Calculated properties

DFT-r2SCAN run on Ru3CrSi2 (P4/mmm) finished: interband ε2 (0.5 eV) = 36, interband ε2 (0.75 eV) = 19, interband ε2 (1 eV) = 17, interband ε2 (1.25 eV) = 18, interband ε2 (1.5 eV) = 19, interband ε2 (2 eV) = 27
DFT-r2SCAN run on Mg2In3Bi (P-1) finished: states at Fermi level with spin-orbit coupling = 0.36 per eV per atom
r2SCAN+rVV10 run on C12H8FeMoN2O4 (P2_1/m) finished: Curie temperature = 16 K, mean field temperature = 48 K, Curie Weiss temperature = 48 K, magnon bandwidth = 9.2 meV, spin wave stiffness = 12 meV Å², exchange stiffness = 0.06 pJ/m
DFT-HSE06 run on barium hypomanganate (R-3m) finished: sizes of the largest moments within atomic spheres (Mn) = 1.55 μB
DFT-r2SCAN run on Cu6OF11 (P1) finished: other spins edge below the valence band top = 0.03 eV, other spins edge above the conduction band bottom = 0.74 eV
r2SCAN+rVV10 run on Pb2GeS4 (P2_1/c) finished: elastic constant (C11) = 44.8 GPa, elastic constant (C12) = 17.8 GPa, elastic constant (C13) = 26.6 GPa, elastic constant (C22) = 28.4 GPa, elastic constant (C23) = 25.4 GPa, elastic constant (C33) = 70.8 GPa
DFT-r2SCAN run on La2CoIr3Ge4 (P-4m2) finished: plasma frequency = 2.76 eV, rms Fermi velocity = 3.22 ×10⁵ m/s, resistivity times mean free path = 23.6 ×10⁻¹⁶ Ω m², lowest plasma frequency = 1.48 eV, highest plasma frequency = 3.21 eV, resistivity times mean free path along best axis = 18.3 ×10⁻¹⁶ Ω m²
r2SCAN+U run on Na2TlPuCl8 (P2/m) finished: formation energy = -1.78 eV per atom
DFT-r2SCAN run on Ga2Sr5F16 (Ccce) finished: electrons per atom (filled shells, Ga 4s) = 0.4, band centre from the valence band top (filled shells, Ga 4s) = -4.75 eV, electrons per atom (filled shells, Ga 4p) = 0.5, band centre from the valence band top (filled shells, Ga 4p) = -2.91 eV, electrons per atom (filled shells, F 2p) = 5.7, band centre from the valence band top (filled shells, F 2p) = -1.15 eV
DFT-r2SCAN run on Cu2Pt2Ti (C2/m) finished: mean Bader charge (Ti) = 1.60 e, mean Bader charge (Pt) = -0.87 e, mean Bader charge (Cu) = 0.06 e
DFT-HSE06 run on SrCo2Si2 (Fddd) finished: theoretical band gap = 0.00 eV
DFT-r2SCAN run on Ga4CoY (Pmma) finished: permittivity at 633 nm (ε1) = 4.8, permittivity at 633 nm (ε2) = 28
DFT-r2SCAN run on Ta3V2W4 (P-3m1) finished: interband ε2 (0.5 eV) = 85, interband ε2 (0.75 eV) = 39, interband ε2 (1 eV) = 25, interband ε2 (1.25 eV) = 21, interband ε2 (1.5 eV) = 23, interband ε2 (2 eV) = 24
DFT-r2SCAN run on T1-phase NaNbO3 (Cmcm) finished: field gradient Vzz (Nb) = 0.27 ×10²¹ V/m², field gradient's asymmetry (Nb) = 0.78, quadrupole coupling size (Nb) = 2.13 MHz, highest NQR line (Nb) = 0.336 MHz; vs experimental value: NaNbO3 (Pmc21): field gradient asymmetry 0.7 (for Nb, give or take 0.1, by nuclear magnetic resonance), quadrupole coupling 20.3 MHz (for Nb, for ⁹³Nb, by nuclear magnetic resonance)
DFT-HSE06 run on ruthenium oxide (C2/m) finished: theoretical band gap = 0.83 eV; vs experimental value: RuO2 (phase not stated): band gap 0 eV (metallic, no gap)
r2SCAN+U run on V2CrCsO7 (P2/c) finished: mean Bader charge (Cs) = 0.91 e, mean Bader charge (Cr) = 1.91 e, mean Bader charge (V) = 2.29 e, mean Bader charge (O) = -1.06 e